{"compound": "ordered KSe₀.₂₅S₀.₇₅", "space_group": "P3m1", "method": "DFT-HSE06", "computed Eg [eV]": 2.49}
{"compound": "Sr5MgS6", "space_group": "C2/m", "system": "+2.4% uniaxial strain along [010]", "method": "DFT-HSE06", "remark": "without LO-TO splitting", "ω_max(Γ) [cm⁻¹]": 261}
{"compound": "ScZrGa₄", "space_group": "F4̄3m", "method": "DFT-PBEsol", "density of states within about 0.2 eV of the Fermi energy [states/eV per atom]": 0.428, "G_VRH [GPa]": 76.63, "E_VRH [GPa]": 186.2, "C11 [GPa]": 220.5, "C12 [GPa]": 53.08, "C44 [GPa]": 72.23}
{"compound": "CoNi₅", "space_group": "P4/mmm", "system": "+1.6% uniaxial deformation along [110]", "method": "r2SCAN+rVV10", "density of states within about 0.2 eV of the Fermi energy [states/eV per atom]": 1.071, "degree of spin polarisation around EF [%]": -75.39, "maximum site-projected spin moment [Bohr magnetons]": 1.988}
{"compound": "LaZrCo2Si2", "space_group": "P-3m1", "system": "-2% biaxial strain in the (0001) plane", "method": "SevenNet-l3i5 (machine-learned potential)", "mean atomic volume [Å^3/atom]": 17.3}
{"compound": "Ca₂LaO₃", "space_group": "P3̄m1", "method": "DFT-HSE06", "mean atomic volume [Å^3/atom]": 14.8}
{"compound": "Pb₂SnS₂Te", "space_group": "P3m1", "method": "DFT-HSE06", "remark": "doubtful: it includes the strain energy of another functional's geometry", "formation energy [eV/atom]": -0.43}
{"compound": "CuAgIn₂S₄", "space_group": "I4̄", "method": "DFT (LDA)", "formation energy referenced to the I4̄2d phases of CuInS₂ and AgInS₂ [meV per atom]": 3.339}
{"compound": "delta-WN", "space_group": "P-6m2", "system": "+0.75% shear strain between [0001] and [1-100]", "method": "DFT-PBEsol", "remark": "without LO-TO splitting", "ω_max(Γ) [cm⁻¹]": 491}
{"compound": "Ga2PAs", "space_group": "P3m1", "system": "-0.5% biaxial strain in the (0001) plane", "method": "SevenNet-0 (machine-learned potential)", "mean atomic volume [Å^3/atom]": 22.1}
{"compound": "KInS₂", "space_group": "I4̄m2", "experimental value": "KInS2 (C2/c): volume 27.91 Å³/atom (diffraction)", "method": "DFT-PBEsol", "mean atomic volume [Å^3/atom]": 25.5}
{"compound": "LaAuGa2", "space_group": "R-3m", "method": "PET-MAD-S 1.6 (machine-learned potential)", "mean atomic volume [Å^3/atom]": 22.1}
{"compound": "TaV₂C₂", "space_group": "Immm", "method": "RPA@r2SCAN", "formation energy [eV/atom]": -0.58}
{"compound": "Ta₄Re", "space_group": "R3̄m", "method": "HSE03", "density of states within about 0.2 eV of the Fermi energy [states/eV per atom]": 0.743}
{"compound": "RhAsO₄", "space_group": "Cmmm", "method": "DFT-r2SCAN", "mean atomic volume [Å^3/atom]": 9.9}
{"compound": "ScAu₅", "space_group": "P4/mmm", "method": "DFT-PBEsol", "intrinsic resistivity at 300 K [uOhm cm]": 13.3}
{"compound": "rock-salt NaCl", "space_group": "Fm-3m", "system": "+2.4% biaxial strain in the (110) plane", "experimental value": "unstrained NaCl (NaCl structure, Fm-3m): band gap 8.5 eV (approximate value)", "method": "GW (G₀W₀@LDA)", "computed minimum direct band gap [eV]": 7.887}
{"compound": "RbLiCdSe₂", "space_group": "I4̄m2", "method": "PET-MAD-S 1.6+D3(BJ) (machine-learned potential)", "remark": "without LO-TO splitting", "ω_max(Γ) [cm⁻¹]": 310}
{"compound": "In3AlSb4", "space_group": "P-4m2", "method": "r2SCAN+D4+SOC", "computed Eg [eV]": 0.32}
{"compound": "Ta2GaC MAX phase", "space_group": "P63/mmc", "method": "AM05", "mean atomic volume [Å^3/atom]": 13.9}
{"compound": "Ga₅N₄Sb", "space_group": "R3m", "method": "DFT-r2SCAN", "mean atomic volume [Å^3/atom]": 14.6}
{"compound": "Mg2AgGaTe4", "space_group": "I-42m", "system": "+3% uniaxial strain along [001]", "method": "PET-OMAD-S (machine-learned potential)", "mean atomic volume [Å^3/atom]": 31.9}
{"compound": "SbSeCl", "space_group": "C2/m", "system": "(100)-plane biaxial strain: +1%", "method": "r2SCAN+D3(BJ)", "strain energy per atom [meV per atom]": 0.769, "average in-plane stress (tensile positive) [GPa]": 0.453}
{"compound": "D019 Ni₃In", "system": "(112̄0)-plane biaxial strain: +1.5%", "method": "N12", "net magnetic moment μ [Bohr magnetons per atom]": 0.07}